AM05 gives Sr4RuN4 [C2/c] (remark: doubtful: it includes the strain energy of another functional's geometry) a formation enthalpy of -0.7 eV/atom.
r²SCAN predicts that RbKSe [P42/mmc] has a volume of 41 Å3/atom.
PET-OMat-S (machine-learned potential) predicts that RbPtO6I [P312] (under biaxial strain of +0.8% in the (11-20) plane) has a strain energy of 0.610 meV per atom and an average in-plane normal stress (+ tensile, − compressive) of 0.696 GPa.
N12 gives CaIrB [P-6m2] (remark: without LO-TO splitting) a highest Γ-point phonon frequency of 641 cm⁻¹.
GGA-PBEsol gives Ca3YAu4Li4 [Cm] a formation enthalpy of -0.5 eV/atom.
rMS-RPBEl gives WHfVO6 [P312] (remark: not the ground state) a formation enthalpy of -2.3 eV/atom.
PBEsol+DMFT gives nickel phosphorus triselenide [C2/m] (under biaxial strain of +2.4% in the (001) plane) (remark: not the ground state) a largest persistent d-electron local moment in the paramagnet of 1.805 μB and an instantaneous d-shell moment (maximum over sites) of 1.871 μB.
SevenNet-0 (machine-learned potential) gives Ti5Ga [Cmmm] (+3% strain along the [001] axis, no transverse cell relaxation) (remark: doubtful: it relaxed to a cell whose proportions differ from the given one's by over 8%) a lowest optical phonon frequency at Γ (imaginary shown as negative) of 74.86 cm⁻¹.
GGA-PBEsol gives Li2InGaO4 [I-4] a volume of 12 Å3/atom.
r2SCAN+D3(BJ) predicts that Nb2S3O [Pm] has a formation enthalpy of -1.6 eV/atom.
HSE predicts that LiSnNO [R3m] (constrained to the LiGeNO lattice) has a computed lowest direct bandgap of 2.944 eV.
r²SCAN gives Ag4Al3 [Immm] (under biaxial strain of +1% in the (001) plane) a unit-cell parameter a of 3.005 Å, a b-axis lattice constant of 3.960 Å, a c-axis lattice parameter of 19.47 Å, a calculated density of 7.347 g/cm^3, a mean nearest-neighbor separation of 2.738 Å and a d_min(Ag–first shell) of 2.704 Å.
B1WC predicts that SnGeO4 [Cmmm] (under biaxial strain of +1.5% in the (001) plane) has a computed band gap Eg of 2.4 eV.
GGA-PBEsol predicts that SrHfIrAl [F-43m] (remark: without LO-TO splitting) has a highest Γ-point phonon frequency of 268 cm⁻¹.
When Cu2ZnGeSe4 (I-4) is measured, the band gap is 1.38 eV (powder, diffuse reflectance). HSE predicts that Cu2ZnGeSe4 [I-4] has a computed band gap Eg of 1.2 eV.
HSE predicts that Sc3BiSeTe5 [Cm] has a computed band gap Eg of 1.3 eV.
GGA-PBEsol predicts that CdRh2In [Fm-3m] has a density of states within about 0.2 eV of the Fermi energy of 0.357 states/eV per atom and a mean Fermi speed of 6.017 10⁵ m/s.
GGA-PBEsol gives HfTiNbGa [Cmm2] a volume of 17 Å3/atom.
MN12-SX gives CsNa2RhCl6 [R-3] (at 2 GPa) a computed band gap Eg of 4.3 eV.
PET-OMat-S (machine-learned potential) predicts that ScHfN [P-6m2] has an arithmetic mean of the Voigt and Reuss shear moduli of 67.08 GPa, a Hill Young's modulus EH of 170.8 GPa, a C11 of 276.1 GPa, a C12 of 80.67 GPa, a C13 of 50.09 GPa and a C33 of 227.4 GPa.
r2SCAN+D3(BJ)-ATM gives Cs3Rb2AuSb2 [R-3m] an average electron effective mass of 0.23 m0.
GGA-PBEsol gives HgTlGaSnBr4 [Cm] an arithmetic mean of the Voigt and Reuss shear moduli of 7.75 GPa, a Hill Young's modulus EH of 20.44 GPa, a Poisson's ratio (Voigt–Reuss–Hill average) of 0.319, a polycrystalline P-wave velocity of 2.152 km s⁻¹ and a vt (polycrystal) of 1.111 km s⁻¹.
GGA-PBEsol predicts that LiScSn2O6 [R3] (constrained to the LiAlSn2O6 lattice) has a total (electronic + ionic) dielectric constant of 12.
rMS-RPBEl predicts that YTi2Ir2 [Fmmm] has a density of states within about 0.4 eV of the Fermi energy of 0.865 states/eV per atom.
AM05 predicts that W2RhC [P63/mmc] has a density of states within about 0.2 eV of the Fermi energy of 0.600 states/eV per atom.
PET-OMat-S (machine-learned potential) predicts that CoAu2AgIn [P3m1] has a lowest optical phonon frequency at Γ (imaginary shown as negative) of 56.87 cm⁻¹.
r²SCAN predicts that K2Li4AsSb [Pmm2] has a hole conductivity effective mass (directional harmonic mean) of 0.412 m0.
r²SCAN gives SnSb [R3m] (on the lattice of BiSb) a lowest optical phonon frequency at Γ (imaginary shown as negative) of 102.4 cm⁻¹.
HSE predicts that Pb2Sn2Se2TeS [Cm] (-0.8% uniaxial strain along [010]) (remark: without LO-TO splitting) has a highest Γ-point phonon frequency of 180 cm⁻¹.
r²SCAN predicts that InAl3NAs3 [P3m1] has a volume of 21 Å3/atom.
GW (G₀W₀@r2SCAN) predicts that ilmenite-type ZnGeO3 [R-3] has a computed band gap Eg of 4.7 eV.
Experiment gives Si3N4 (P31c) a refractive index of 2.1 (α, single crystal). Experiment gives Si3N4 (P63/m) an electronic permittivity of 4. r2SCAN+D3(BJ) gives alpha-trisilicon tetranitride a mean electronic dielectric constant ε∞ of 4.016, a directionally averaged long-wavelength refractive index of 2.004 and a signed birefringence (nε − nω) of -0.013.